DFT results

Crystal  Space group  Case  observed  Theory  Remark  Result
WTi$_4$  I4/m  -  -  DFT (PBEsol)  without LO-TO splitting  maximum zone-center phonon frequency (no LO-TO splitting) 261 cm⁻¹
PbBi2O4  R-3m  -  -  vdW-DF3-opt2  -  electron band mass 1.64 mₑ
Cu$_4$LiRh  F-43m  -  -  MS-B86bl  -  formation enthalpy 0.05 eV/atom
Al$_8$Ge  I4/mmm  -  -  DFT-LDA  -  near-Fermi-level density of states (DOS, window half-width ≈ 0.2 eV) 0.403 states/eV per atom
RuLuNaH$_6$  F-43m  -  -  HISS+SOC  -  theoretical smallest valence-to-conduction band gap at the same k-point 4.738 eV
Ba2Ca2Au4As3P  Cm  -  -  r2SCAN meta-GGA  -  formation enthalpy -1.04 eV/atom
CdYCsCl$_6$  P312  -  -  DFT-LDA  -  compression modulus 14 GPa
SnC2N2S2  P-1  -  optical gap 3.37 eV (powder, diffuse reflectance)  rev-vdW-DF2  -  theoretical VBM–CBM gap 2.35 eV
Ni$_2$ReTi$_3$  P4/mmm  -  -  DFT (PBEsol)  -  compression modulus 191 GPa
Zn$_3$PtY$_3$Si$_2$  P-62m  -  -  PET-OMat-S (machine-learned potential)  -  elastic stiffness coefficient c$_{44}$ 69.64 GPa; Poisson's ratio (Hill) 0.249; polycrystalline longitudinal sound velocity 4.855 km s⁻¹; transverse elastic wave velocity in the polycrystal 2.807 km s⁻¹; θ$_D$ from the mean sound velocity 345.1 K
Ti2Pt  I4/mmm  -  -  HSE06 hybrid DFT  -  formation enthalpy -0.79 eV/atom
PtCd5  P-62m  -  -  PET-OMat-S (machine-learned potential)  -  volume 20.0 Å^3/atom
Sn$_3$S$_5$Se  P31m  biaxially strained by +1.5% in the (0001) plane, cell otherwise fixed  -  rVV10  without LO-TO splitting  maximum zone-center phonon frequency (no LO-TO splitting) 294 cm⁻¹
ordered Zr$_{1.5}$Ti$_{0.5}$BiP  P3m1  -  -  r2SCAN-L  -  formation enthalpy -0.96 eV/atom
Rb4NaH5  R-3m  -  -  r2SCAN-L  doubtful  electron band mass 0.52 mₑ
PdSbAs  Pmn21  -  -  r2SCAN meta-GGA  -  lattice constant a 3.951 Å; b-axis lattice constant 5.121 Å; c lattice constant 6.323 Å; density ρ 7.868 g/cm³; mean distance to the closest neighbouring atom 2.556 Å; shortest Pd nearest-neighbour distance 2.513 Å
Cs4RbAgO2Te  P4/mmm  -  -  r2SCAN meta-GGA  -  density ρ 4.276 g/cm³; mean distance to the closest neighbouring atom 2.751 Å; lattice constant a 5.976 Å; c lattice constant 9.619 Å; mean interatomic distance between cesium and its 2 nearest neighbouring atoms 2.998 Å; mean interatomic distance between rubidium and its 2 nearest neighbouring atoms 2.793 Å
Ba2ZrTiS6  Fm-3m  -  -  DFT (PBEsol)  -  compression modulus 80 GPa
PbTiZrN$_2$  Cmcm  -  -  optB88-vdW  -  near-Fermi-level density of states (DOS, window half-width ≈ 0.2 eV) 0.311 states/eV per atom
A-La$_2$O$_3$  -  -  La2O3 (C-form, Ia-3): optical gap 5.6 eV (film, onset of strong absorption, UV absorption edge)  vdW-DF-cx  -  theoretical smallest valence-to-conduction band gap at the same k-point 3.940 eV
Cu2CrAlO4  C2/m  -  Cu2CrAlO4 (alloy, R-3m): smallest direct gap 3.17 eV (film, transmittance)  AM05  -  theoretical VBM–CBM gap 1.28 eV
RuIrLa$_4$Ca$_4$  I4/mmm  under biaxial strain of +0.5% in the (001) plane  -  PET-OMat-S (machine-learned potential)  -  strain energy 0.457 meV atom⁻¹; average in-plane stress (σ$_{xx}$ + σ$_{yy}$)/2 (tensile > 0) 0.408 GPa
ordered Ge$_{0.25}$Sn$_{0.75}$Te$_{0.75}$Se$_{0.25}$  Amm2  -  -  LAK  -  theoretical VBM–CBM gap 0.18 eV
CuCo$_3$NbTa  R3m  -  -  HSE12s  without LO-TO splitting  maximum zone-center phonon frequency (no LO-TO splitting) 419 cm⁻¹
K2PbSnSb2  P3m1  -  -  r2SCAN meta-GGA  -  electron band mass 0.17 mₑ
MgLi$_2$Cl$_4$  Cmmm  -  -  DFT (PBEsol)  -  formation enthalpy -1.91 eV/atom
Ba2AlNbO6  Fm-3m  -  -  r2SCAN meta-GGA  doubtful  electron band mass 1.08 mₑ
Cs2KRbO4Cl2  Cm  -  -  DFT (PBEsol)  -  Γ-point frequency of the computational cell's topmost phonon branch 1185 cm⁻¹; mixing enthalpy with respect to Cm CsRbO$_2$Cl and Cm CsKO$_2$Cl 0.578 meV atom⁻¹
AgSbF$_6$  R-3  -  -  DFT (PBEsol)  doubtful  theoretical VBM–CBM gap 1.57 eV
ordered SrBr$_{0.75}$Cl$_{1.25}$  Pm  -  -  DFT (PBEsol)  -  theoretical VBM–CBM gap 4.90 eV
Te  P3$_1$21  at a pressure of 1.5 GPa  Te (P3221) at ambient pressure: highest zone-centre phonon 142 cm⁻¹ (Raman)  DFT (PBEsol)  without LO-TO splitting  maximum zone-center phonon frequency (no LO-TO splitting) 126 cm⁻¹
Zn$_3$PbSeTe$_3$  Pmm2  -  -  DFT-LDA  -  electron band mass 0.23 mₑ